Computed values

compound & symmetry & case & functional & remark & result & experimental value \\
\hline
Sr$_{2}$SnTe$_{5}$ & Cm & - & DFT (PBEsol) & - & density of states within about 0.2 eV of the Fermi level 0.158 states/eV per atom & - \\
Nb3Ni2 & P63/mmc & +2.25% shear strain between [11-20] and [0001] & HSEsol & - & density of states within about 0.2 eV of the Fermi level 0.820 states/eV per atom & - \\
NbAlN & P4/nmm & - & MACE-MPA-0 (machine-learned potential) & - & lowest optical phonon at the zone centre (negative if imaginary) 105.2 cm⁻¹ & - \\
D019 MoCo$_{3}$ & - & +0.5% biaxial strain parallel to (0001) & PET-OMat-S (machine-learned potential) & - & volume 12 Å³/atom & unstrained MoCo3 (P63/mmc): volume 11.69 Å³/atom (diffraction) \\
C$_{6}$H$_{2}$B$_{2}$Cl$_{2}$O$_{4}$ & P-1 & external pressure of 6 GPa & r2SCAN+D3(BJ) & - & lowest optical phonon at the zone centre (negative if imaginary) 109.6 cm⁻¹ & - \\
WSi$_{2}$ & Pnma & -1.6% biaxial strain parallel to (001) & mBEEF & - & computed band gap 0.0 eV & WSi2 (hexagonal, P6222): band gap 0.4 eV (film, from temperature dependence of resistivity, resistivity versus temperature) \\
Sr$_{2}$CaGa$_{2}$P$_{4}$ & P1 & uniaxial [100] strain of +1.5%, laterally clamped & GLLB-SC & - & computed smallest direct gap 2.390 eV & - \\
Y$_{2}$FeCo$_{3}$ & R-3m & - & DFT (PBEsol) & - & energy of formation -0.2 eV/atom & - \\
Sc$_{2}$Pd$_{3}$Ag & P4mm & - & r2SCAN+rVV10 & - & density of states within about 0.2 eV of the Fermi level 0.566 states/eV per atom & - \\
SnTe$_{2}$ & P2$_{1}$/c & - & vdW-DF2 & doubtful: it includes the strain energy of another functional's geometry & energy of formation 0.0 eV/atom & - \\
Ag8CuIn3 & P3m1 & - & hybrid DFT (HSE06) & - & computed band gap 0.0 eV & - \\
Cd$_{2}$Sn$_{3}$ZnO$_{6}$ & P4mm & - & DFT (LDA) & doubtful: it includes the strain energy of another functional's geometry & energy of formation -1.4 eV/atom & - \\
ScAgNiGa & P6$_{3}$mc & - & PET-OMat-S (machine-learned potential) & - & elastic constant C44 38.32 GPa; Poisson's ratio (Hill average) 0.334; longitudinal speed of sound in a polycrystal 4.727 km/s; transverse speed of sound in a polycrystal 2.361 km/s; elastic Debye temperature 308.4 K & - \\
GePtO$_{4}$ & I4$_{1}$md & - & MACE-MPA-0 (machine-learned potential) & - & volume 11 Å³/atom & - \\
CaCrCl6 & R-3 & - & DFT (PBEsol) & - & net moment 0.2 μB/atom & - \\
CdHg$_{2}$ZnTe$_{4}$ & I-4 & -1.6% biaxial strain parallel to (001) & Stillinger-Weber (force field) & - & volume 32 Å³/atom & - \\
Cu$_{2}$MnSiSSe$_{3}$ & Cm & - & PET-OMat-S (machine-learned potential) & - & volume 21 Å³/atom & - \\
Sc$_{2}$FeGa$_{4}$Ge$_{2}$ & I4/mmm & - & hybrid DFT (HSE06) & - & computed band gap 0.0 eV & - \\
Ba$_{2}$BiAsO$_{6}$ & Fm-3m & - & hybrid DFT (HSE06) & - & computed smallest direct gap 3.959 eV; hole mass (harmonic mean over directions) 0.620 m_e & - \\
CoNi$_{4}$ & R-3m & - & DFT (PBEsol) & - & net moment 0.8 μB/atom & - \\
Sc$_{2}$TaVO$_{8}$ & Amm2 & - & HSE06+BSE & - & binding energy of the lowest direct exciton 1.379 eV; energy of the lowest bright exciton 3.689 eV; refractive index at 589 nm with excitons 2.122 & - \\
Ca$_{2}$HgO$_{2}$I$_{2}$ & C2/m & - & DD-RSH-CAM & - & computed smallest direct gap 4.359 eV & - \\
ScP & Fm-3m & with the lattice vectors of GaP & MACE-MPA-0 (machine-learned potential) & - & bulk modulus 153 GPa & - \\
MoIrCo & P2$_{1}$/m & - & DFT (LDA) & doubtful: it includes the strain energy of another functional's geometry & energy of formation -0.2 eV/atom & - \\
TiSn$_{2}$NbSe$_{8}$ & P3m1 & -2% biaxial strain parallel to (0001) & vdW-DF-cx & - & density of states within about 0.4 eV of the Fermi level 0.329 states/eV per atom & - \\
Zr4N3 & R3m & -1.6% biaxial strain in the (0001) plane & MACE-MPA-0 (machine-learned potential) & - & volume 14 Å³/atom & - \\
In$_{3}$S$_{4}$ & Cmmm & - & PET-MAD-S 1.6 (machine-learned potential) & - & bulk modulus 58 GPa & - \\
Fe$_{3}$Ir & P4/mmm & +1.2% biaxial strain parallel to (001) & DFT (r2SCAN) & - & net moment 2.4 μB/atom & - \\
Nb6PdPt & Pm-3 & - & OFR2 & - & computed band gap 0.0 eV & - \\
Hf$_{6}$C$_{3}$N & C2 & - & PET-OMAD-S (machine-learned potential) & without LO-TO splitting & top optical phonon 613 cm-1 & - \\
WV$_{3}$O$_{8}$ & Cmmm & -1% biaxial strain parallel to (001) & DFT (PBEsol) & - & volume 10 Å³/atom & - \\
MoZnO2 & R-3m & - & DFT (r2SCAN) & - & energy of formation -1.4 eV/atom & - \\